{"compound": "cubic LuScAl2O6", "space_group": "Fm-3m, cubic", "method": "GGA-PBEsol", "density [g/cm³]": 6.446, "average nearest-neighbor distance [Å]": 1.963, "lattice parameter a [Å]": 7.250, "⟨dNN⟩ (Sc site, 12-fold coordination) [Å]": 2.563}
{"compound": "orthorhombic titanium orthosilicate", "space_group": "Cmmm, orthorhombic", "lab value": "Ti0.5Si0.5O2 (alloy): static permittivity = 23 (sol-gel film calcined at 600 C, 0.5 kHz to 13 MHz, approximate)", "method": "GGA-PBEsol", "remark": "doubtful", "static k value": 102.4}
{"compound": "trigonal YInGa2O6", "space_group": "P-3m1, trigonal", "method": "GGA-PBE", "atomic volume [Å³ per atom]": 12.4}
{"compound": "trigonal InGa2BAs4", "space_group": "P3m1, trigonal", "method": "PET-OMat-S (machine-learned potential)", "atomic volume [Å³ per atom]": 22.6}
{"compound": "monoclinic Ga3Al3N5As", "space_group": "Cm, monoclinic", "method": "PET-OMat-S (machine-learned potential)", "atomic volume [Å³ per atom]": 12.8}
{"compound": "rhombohedral PbZnSSe", "space_group": "R3m, rhombohedral", "method": "BLYP", "remark": "without LO-TO splitting", "ω_max(Γ) [cm^-1]": 298}
{"compound": "zinc-blende GaBi", "space_group": "F-43m", "method": "RPBE+D3", "electronic DOS in a window of about ±0.2 eV centered on the Fermi energy [states/eV per atom]": 0.109, "shear modulus (VRH average) [GPa]": 20.16, "E_VRH [GPa]": 51.48, "C11 [GPa]": 55.62, "C12 [GPa]": 29.82, "C44 [GPa]": 27.20}
{"compound": "tetragonal lanthanum aluminate", "space_group": "I4/mcm, tetragonal", "lab value": "LaAlO3 (Pm-3m): volume = 11.08 Å³/atom (diffraction)", "method": "GGA-PBE", "atomic volume [Å³ per atom]": 11.2}
{"compound": "hexagonal TiSiC2", "space_group": "P63mc, hexagonal", "method": "PET-OMAD-S (machine-learned potential)", "C44 [GPa]": 49.78, "ν (Hill average)": 0.309, "longitudinal sound velocity vl (polycrystalline) [km/s]": 8.926, "transverse acoustic velocity vT in polycrystalline form [km/s]": 4.692, "θD^el [K]": 689.5}
{"compound": "AlB2-type yttrium diboride", "space_group": "P6/mmm, hexagonal", "method": "GGA-PBEsol", "electronic DOS in a window of about ±0.2 eV centered on the Fermi energy [states/eV per atom]": 0.331, "average Fermi velocity [10⁵ m/s]": 5.988, "shear modulus (VRH average) [GPa]": 159.3, "E_VRH [GPa]": 365.7, "C11 [GPa]": 378.9, "C12 [GPa]": 48.82}
{"compound": "hexagonal MoSSe", "space_group": "P63mc, hexagonal", "system": "+2.4% equibiaxial strain in (0001)", "method": "PBE+D3(BJ)", "atomic volume [Å³ per atom]": 19.1}
{"compound": "monoclinic ordered Si0.5Ge0.5", "space_group": "C2/c, monoclinic", "system": "under 2 GPa pressure", "method": "GGA-PBEsol", "directionally averaged hole effective mass (harmonic mean) [m_e]": 0.155}
{"compound": "Mo3WS8", "space_group": "Imm2", "method": "PET-OMat-S+D3(BJ) (machine-learned potential)", "lowest optical phonon frequency at Γ (imaginary shown as negative) [cm^-1]": 26.28}
{"compound": "ordered Hf0.6Zr0.4S2", "system": "free-standing 2D crystal, uniaxially strained by +1% along a shortest lattice vector", "method": "GGA-PBEsol", "remark": "doubtful", "average electron effective mass [m_e]": 0.48}
{"compound": "Mo6C5", "space_group": "C2/m", "system": "+0.8% biaxial strain in the (001) plane", "method": "PET-MAD-S 1.6 (machine-learned potential)", "strain energy [meV per atom]": 1.704, "half-trace of the in-plane stress tensor (compression negative) [GPa]": 2.962}
{"compound": "Sr2AlMnO5F", "space_group": "Pmmm", "method": "HSEsol", "remark": "not the ground state", "net spin moment [Bohr magnetons per atom]": 0.30}
{"compound": "SnGeSi", "space_group": "Imm2", "system": "+0.8% biaxial strain in the (100) plane", "method": "GGA-PBE", "atomic volume [Å³ per atom]": 26.8}
{"compound": "trigonal lutetium fluoride", "space_group": "P-3m1, trigonal", "system": "+2.4% equibiaxial strain in (0001)", "lab value": "unstrained LuF3 (Pnma): static permittivity = 9.093 (along a, 295 K, polarized infrared reflectance)", "method": "GGA-PBE", "remark": "doubtful", "static k value": 16.8}
{"compound": "HfTiS4", "space_group": "P-3m1", "system": "+2.4% uniaxial strain along [0001], other dimensions held", "method": "GW (G₀W₀@PBE)", "calculated band gap [eV]": 1.14}
{"compound": "Pb2ZrTiO6", "space_group": "Amm2", "method": "rSCAN", "remark": "doubtful: it includes the strain energy of another functional's geometry", "E_f [eV/atom]": -2.66}
{"compound": "MgCdZnO3", "space_group": "P3m1", "system": "+1.5% uniaxial strain along [1-100]", "method": "GLLB-SC", "remark": "doubtful", "directionally averaged hole effective mass (harmonic mean) [m_e]": 1.476}
{"compound": "orthorhombic WMoO5", "space_group": "Amm2, orthorhombic", "system": "(001)-plane biaxial strain: +3.6%, cell clamped out of plane", "method": "LDA", "electronic DOS in a window of about ±0.2 eV centered on the Fermi energy [states/eV per atom]": 0.377, "strain energy [meV per atom]": 62.22, "half-trace of the in-plane stress tensor (compression negative) [GPa]": 19.52}
{"compound": "HfW2Ta3N6", "space_group": "Pmm2", "method": "GGA-PBE", "E_f [eV/atom]": -0.66}
{"compound": "trigonal ordered ZrS0.5Se1.5", "space_group": "P3m1, trigonal", "method": "PBE+D3(BJ)", "bulk modulus [GPa]": 37}
{"compound": "orthorhombic scandium niobate", "space_group": "Cmmm, orthorhombic", "method": "MACE-MPA-0+D3(BJ) (machine-learned potential)", "atomic volume [Å³ per atom]": 12.1}
{"compound": "monoclinic SnWSe4", "space_group": "P2/m, monoclinic", "method": "rev-vdW-DF2", "atomic volume [Å³ per atom]": 24.0}
{"compound": "orthorhombic Co3NiSi8", "space_group": "Pmmm, orthorhombic", "system": "+1% equibiaxial strain in (001)", "method": "PET-OMAD-S (machine-learned potential)", "strain energy [meV per atom]": 2.534, "half-trace of the in-plane stress tensor (compression negative) [GPa]": 3.147}
{"compound": "rhombohedral manganese metagermanate", "space_group": "R3c, rhombohedral", "system": "-1.2% equibiaxial strain in (0001)", "method": "MACE-MPA-0 (machine-learned potential)", "strain energy [meV per atom]": 3.784, "half-trace of the in-plane stress tensor (compression negative) [GPa]": -4.739}
{"compound": "cubic ordered Cd0.25Zn0.75O", "space_group": "P-43m, cubic", "method": "MACE-MPA-0 (machine-learned potential)", "E_f [eV/atom]": -1.44}
{"compound": "MgO", "space_group": "Fm-3m", "lab value": "Poisson's ratio = 0.18 (295 K, Voigt-Reuss-Hill average of measured elastic constants), longitudinal speed of sound = 9.68 km/s (periclase), transverse speed of sound = 6.014 km/s (rock salt, 300 K, Hill average of single-crystal constants, ultrasonic pulse), Debye temperature = 945 K (300 K, from elastic constants)", "method": "optB88-vdW", "ν (Hill average)": 0.175, "longitudinal sound velocity vl (polycrystalline) [km/s]": 9.634, "transverse acoustic velocity vT in polycrystalline form [km/s]": 6.049, "θD^el [K]": 931.2}
{"compound": "cubic perovskite rubidium zinc fluoride", "system": "sheared by +0.75% between the [110] and [001] axes", "method": "GW (G₀W₀@PBE)", "calculated direct band gap [eV]": 8.351}
{"compound": "ZnGeO2", "space_group": "Cm", "method": "LDA", "atomic volume [Å³ per atom]": 11.9}